First-principles data

SG4 run on Mg6Ir4ZnCdSi4 (Cm) finished: computed energy gap = 0.0 eV
DFT-HSE06 run on Mg2HfAl (No. 123) finished: density of electronic states g(E) within roughly 0.2 eV on either side of the Fermi level = 0.325 states/eV per atom, Fermi velocity averaged over the Fermi surface = 6.651 10⁵ m/s, shear modulus (VRH average) = 49.99 GPa, modulus of elasticity (Hill average) = 122.9 GPa, second-order elastic constant C11 = 114.7 GPa, second-order elastic constant C12 = 75.65 GPa
PET-OMat-S (machine-learned potential) run on RuCo4NiPt2 (No. 166) (remark: without LO-TO splitting) finished: highest phonon wavenumber at q = 0 (without LO–TO splitting) = 219 cm⁻¹
DFT-HSE06 run on TaO2 (No. 88), under +3% shear between [110] and [001] finished: frequency of the lowest Γ-point optical mode (negative values denote imaginary frequencies) = 57.19 cm⁻¹
r2SCAN+D3(BJ) run on C16H11ClO (No. 1), +1% biaxial strain parallel to (001), zero out-of-plane strain finished: hole conductivity effective mass (directional harmonic mean) = 2.786 m_e, E(ε) − E(0) = 0.139 meV/atom, average in-plane stress (tensile positive) = 0.236 GPa
DFT-r2SCAN run on Nb2Ta5 (No. 139) finished: density = 14.32 g/cm³, ⟨d_NN⟩ = 2.859 Å, unit cell dimension a = 3.303 Å, cell length c = 23.18 Å, average distance from the Nb site to its 13 nearest neighbors = 3.027 Å
PBEsol+DMFT run on Ni2Ir4GaAl (No. 123) finished: maximum dynamically screened moment of a d shell in the paramagnetic state = 0.358 μ_B, maximum equal-time d-shell moment = 1.080 μ_B, m*/m_band = 1.392
LMBJ run on Ba2MgN6Ge6O6 (R-3) finished: computed minimum direct energy gap = 4.372 eV
GW (G0W0@r2SCAN) run on Ti3Ni3PtP4 (No. 8) finished: computed energy gap = 0.9 eV
PET-OMAD-S (machine-learned potential) run on Pt4In3Tl (Fmmm) (remark: doubtful: it relaxed to a cell whose proportions differ from the given one's by over 8%; without LO-TO splitting) finished: highest phonon wavenumber at q = 0 (without LO–TO splitting) = 193 cm⁻¹
DFT-PBEsol run on KScRu2O6 (P4/mmm), at 6 GPa finished: density of electronic states g(E) within roughly 0.2 eV on either side of the Fermi level = 0.588 states/eV per atom
DFT-r2SCAN run on Ba2SrCaS4 (Imma) finished: electron band mass = 0.45 m_e
DFT-PBEsol run on Al7PSb6 (No. 119) finished: S-wave velocity of the polycrystalline material = 2.737 km s⁻¹, θ_D from the mean sound velocity = 299.6 K
DFT-PBEsol run on GeBi2S2Te2 (No. 25), external pressure of 2 GPa finished: volume per atom = 28 A^3/atom
r2SCAN+D3(BJ)-ATM run on C7H3ClN2O2 (No. 2) finished: volume per atom = 12 A^3/atom [expt.: volume = 12.91 Å³/atom (294 K, diffraction)]
DFT-HSE06 run on Hg5ZnSe5Te (No. 25) finished: computed energy gap = 0.0 eV
DFT-HSE06 run on Ru6Cd5P (No. 71) finished: magnetic moment = 0.5 μ_B/atom
DFT-r2SCAN run on HfPt3 (No. 221), fixed CrPt3 cell finished: computed energy gap = 0.0 eV
DFT-PBEsol run on Al8GaSi (No. 1) finished: volume per atom = 16 A^3/atom
PET-OMat-S (machine-learned potential) run on Mn5FeAu2N2 (No. 139) finished: volume per atom = 12 A^3/atom
DFT-HSE06 run on tetragonal Nb5Ge3, external pressure of 10 GPa finished: density of electronic states g(E) within roughly 0.4 eV on either side of the Fermi level = 0.330 states/eV per atom
HSE06+D3(BJ) run on C5Cl2BrI2N (P21/c) finished: electron band mass = 1.14 m_e
DFT-r2SCAN run on Ge (No. 12) (remark: without LO-TO splitting) finished: highest phonon wavenumber at q = 0 (without LO–TO splitting) = 310 cm⁻¹ [expt.: Ge (diamond, Fd-3m): highest zone-centre phonon = 300.7 cm⁻¹ (single crystal, 298 K, Raman scattering)]
vdW-DF3-opt2 run on Cu5Ge (No. 155), uniaxially strained by +0.75% along [11-20] finished: density of electronic states g(E) within roughly 0.2 eV on either side of the Fermi level = 0.277 states/eV per atom